Computed values

Formula  Symmetry  lab value  Functional  Remark  Result
Rb₂SeO₂F₄  I4/mmm, No. 139  -  r2SCAN  doubtful  direction-averaged hole mass mh (harmonic mean) 6.176 m0
La₂SSeH₂  P3̄m1, No. 164  -  vdW-DF3-opt2  -  direction-averaged hole mass mh (harmonic mean) 0.889 m0; Hill shear modulus 54.56 GPa; E_VRH 133.2 GPa; elastic tensor component C11 160.2 GPa; elastic tensor component C12 44.46 GPa
ordered NaCd₀.₅Zn₁.₅Al₀.₅Ga₀.₅Se₄  P1, No. 1  -  PBEsol  -  direction-averaged hole mass mh (harmonic mean) 0.405 m0; Hill shear modulus 14.96 GPa; E_VRH 40.59 GPa; Voigt-Reuss-Hill Poisson ratio ν_VRH 0.357; isotropic aggregate VP 3.878 km s⁻¹
Ca₂OBrI  C2/m, No. 12  -  r²SCAN+D4  -  direction-averaged hole mass mh (harmonic mean) 0.885 m0
ordered CsSr₀.₅Ca₀.₅Br₃  Fm3̄m, No. 225  -  r2SCAN  doubtful  direction-averaged hole mass mh (harmonic mean) 1.548 m0
SrY2O4  Fd-3m  SrY2O4 (Pnma): shear modulus 64 GPa (polycrystal, 99% dense, ultrasonic pulse-echo), Young's modulus 162 GPa (polycrystal, 99% dense, ultrasonic pulse-echo)  GAM  -  direction-averaged hole mass mh (harmonic mean) 1.631 m0; Hill shear modulus 42.42 GPa; E_VRH 112.1 GPa; elastic tensor component C11 142.0 GPa; elastic tensor component C12 85.34 GPa; elastic tensor component C44 55.63 GPa
BiNbO₄ (bismuth niobium oxide)  Cmc2₁, No. 36  -  r2SCAN  -  direction-averaged hole mass mh (harmonic mean) 1.502 m0
InScMo₂O₈ (indium scandium molybdenum oxide)  P3̄m1, No. 164  -  r2SCAN  -  direction-averaged hole mass mh (harmonic mean) 1.624 m0
Ca₂ScNbO₆ (calcium scandium niobium oxide)  R3̄, No. 148  -  r2SCAN  -  direction-averaged hole mass mh (harmonic mean) 0.779 m0
CaHfSiO5  C2/c  -  optB86b-vdW+U  doubtful  direction-averaged hole mass mh (harmonic mean) 1.383 m0
PbSi₄C₅  Imm2, No. 44  -  r2SCAN  -  direction-averaged hole mass mh (harmonic mean) 0.636 m0
Rb₂Li₂GeO₄  C2/m, No. 12  -  PBEsol  -  direction-averaged hole mass mh (harmonic mean) 1.920 m0; Hill shear modulus 42.52 GPa; E_VRH 106.6 GPa; Voigt-Reuss-Hill Poisson ratio ν_VRH 0.253; isotropic aggregate VP 5.167 km s⁻¹
NaCa₂TaO₅ (sodium calcium tantalum oxide)  Immm, No. 71  -  r²SCAN+D3(BJ)-ATM  -  direction-averaged hole mass mh (harmonic mean) 1.968 m0
K₃Ta₂BiO₉ (potassium tantalum bismuth oxide)  P3̄m1, No. 164  -  mBJ  doubtful  direction-averaged hole mass mh (harmonic mean) 1.834 m0
CsBaCO₃F  P6̄m2, No. 187  -  PBEsol  doubtful: two programs disagree under PBEsol  direction-averaged hole mass mh (harmonic mean) 4.617 m0
CuHg₂GaS₄ (copper mercury gallium sulfide)  I4̄, No. 82  -  MVS  -  direction-averaged hole mass mh (harmonic mean) 0.378 m0